First-principles data

Formula & Symmetry & Method & Calculated bandgap [eV] & observed \\
\hline
Zn4GaSbSe8 & P-4 & HSE06 & 0.8 & - \\
hexagonal titanium monoboride & P63/mmc, no. 194 & r2SCAN & 0.0 & TiB (Pnma): band gap 0 eV (a metal, no gap) \\
monoclinic IrSi2 & C2/m, no. 12 & HSE06 & 0.0 & - \\
monoclinic SnHgCs2Se4 & C2/c, no. 15 & r²SCAN+rVV10 & 1.2 & - \\
cubic Be4CuPt3 & Im-3m, no. 229 & MS2 & 0.0 & - \\
Mg4N2S & Fd-3m & an optimally tuned hybrid & 3.9 & - \\
ZnAl2GeAs4 & P-42m & HSE06 & 0.4 & - \\
hexagonal gadolinium orthoaluminate & P63/mmc, no. 194 & HSE06 & 5.1 & GdAlO3 (Pnma): optical gap 7.08 eV (host exciton energy) \\